[DFT-PBEsol] Sc2Ga2Al3N7 (Cm, monoclinic): min. Sc–1NN distance = 2.117 angstrom, maximum first-shell bond length around scandium = 2.227 angstrom
[DFT-PBE] Ba2LaNbS6 (C2/m, monoclinic), +1.6% (001) biaxial strain: calculated minimum direct band gap = 0.764 eV
[DFT-PBEsol] L12 FeNi3 (Pm-3m), +1% biaxial strain in the (001) plane: DOS within ~0.2 eV of EF = 0.762 states/eV per atom, spin polarization ratio near the Fermi energy = -59.13 %, largest atomic spin magnetic moment = 2.839 Bohr magnetons, elastic strain energy = 1.791 meV atom⁻¹, avg. in-plane stress (+ = tension) = 2.736 GPa [observed: unstrained FeNi3 (Pm-3m): ordered moment = 2.97 μB (for Fe, neutron diffraction)]
[DFT-PBEsol] orthorhombic perovskite BaTiO3: a-axis length = 3.956 angstrom, lattice parameter b = 5.674 angstrom, lattice constant c = 5.696 angstrom, crystallographic density Dx = 6.057 g/cc, average nearest-neighbor distance ⟨dNN⟩ = 2.068 angstrom, min. NN distance for Ti = 1.865 angstrom [observed: a = 3.99, b = 5.669, c = 5.682 Å (diffraction, on the paper's own axes); BaTiO3 (perovskite, P4mm): density = 6 g/cm³ (approximate)]
[DFT-PBEsol] alpha-quartz-type GaAsO4 (P3121): calculated band gap = 3.2 eV
[PBE+D3(BJ)] TaW2ReSe8 (P-6m2, hexagonal) (remark: doubtful): largest atomic spin magnetic moment = 0.383 Bohr magnetons
[DFT-PBE] WHfV2O8 (Cmmm, orthorhombic) (remark: doubtful: it includes the strain energy of another functional's geometry): ΔEf = -2.5 eV/atom
[PET-MAD-S 1.6 (machine-learned potential)] SiGe (Cm): volume = 21 Å3/atom
[DFT-PBEsol] Pb2TiSnO6 (P4mm, tetragonal), +0.5% [001] uniaxial strain: a-axis length = 3.986 angstrom, lattice constant c = 8.215 angstrom, crystallographic density Dx = 8.610 g/cc, average nearest-neighbor distance ⟨dNN⟩ = 2.078 angstrom, min. O–1NN distance = 1.813 angstrom, maximum first-shell bond length around oxygen = 2.126 angstrom
[HSE06@PBE] GaBN2 (R3m): calculated minimum direct band gap = 4.785 eV
[SevenNet-0 (machine-learned potential)] CuAu-I ordered InGaAs2 (P-4m2, tetragonal): elastic constant C44 = 23.70 GPa, Poisson's ratio (Voigt–Reuss–Hill average) = 0.308, estimated Vickers hardness (empirical correlation) = 3.161 GPa, polycrystalline P-wave velocity = 3.808 km/s, isotropic aggregate VS = 2.005 km/s, ΘD (elastic) = 223.4 K
[PBE+U] Ba2ZrTiO6 (P4/mmm, tetragonal) (remark: doubtful): harmonic average of the effective mass of holes over crystal directions = 1.212 m_0
[TASK] InGa2AlAs4 (Cm, monoclinic), +1.5% [001] uniaxial strain: calculated band gap = 1.7 eV
[DFT-PBEsol] VCr2MoN4 (Pmm2): DOS within ~0.2 eV of EF = 0.522 states/eV per atom
[DFT-r2SCAN] Mn3Ga (Pm-3n, cubic), -0.5% [111] uniaxial strain (remark: doubtful): elastic strain energy = 0.197 meV atom⁻¹, uniaxial stress (+ tensile, − compressive) = -0.710 GPa
[PET-OMat-S+D3(BJ) (machine-learned potential)] Ga7AlP2As6 (R3, rhombohedral), +2.4% (0001) biaxial strain: volume = 21 Å3/atom
[SevenNet-0 (machine-learned potential)] rutile SnO2 (P42/mnm), -1.5% uniaxial strain along [001]: lowest ω_opt(Γ) (< 0 if imaginary) = 106.5 cm^-1
[DFT-PBE] La2RuScO6 (I4/m, tetragonal), using the La2RuAlO6 cell parameters: magnetization M = 0.1 μB per atom
[DFT-PBEsol] In2PAs (P3m1): Hill shear modulus = 28.22 GPa, Hill Young's modulus EH = 73.09 GPa, elastic constant C11 = 101.5 GPa, elastic constant C12 = 44.68 GPa, elastic constant C13 = 31.82 GPa, elastic constant C33 = 115.3 GPa
[DFT-PBEsol] RhCu (Pmma, orthorhombic), -1.2% [010] uniaxial strain: magnetization M = 0.3 μB per atom
[PET-OMAD-S (machine-learned potential)] 8H-SiC (P6_3mc, hexagonal), +1% [1-100] uniaxial strain: elastic strain energy = 1.444 meV atom⁻¹, uniaxial stress (+ tensile, − compressive) = 4.391 GPa
[MACE-MPA-0 (machine-learned potential)] AgZr2 (Fd-3m, cubic): volume = 22 Å3/atom [observed: AgZr2 (I4/mmm): volume = 21.08 Å³/atom (diffraction)]
[DFT-PBE] Ru3HgC (Pm-3m, cubic), -2% [110] uniaxial strain: crystallographic density Dx = 12.50 g/cc, average nearest-neighbor distance ⟨dNN⟩ = 2.204 angstrom, min. C–1NN distance = 2.041 angstrom, maximum first-shell bond length around carbon = 2.056 angstrom, mean lateral strain ε_lat = 0.655 %
[BLYP] SnTiO4 (I4_1/amd, tetragonal): volume = 13 Å3/atom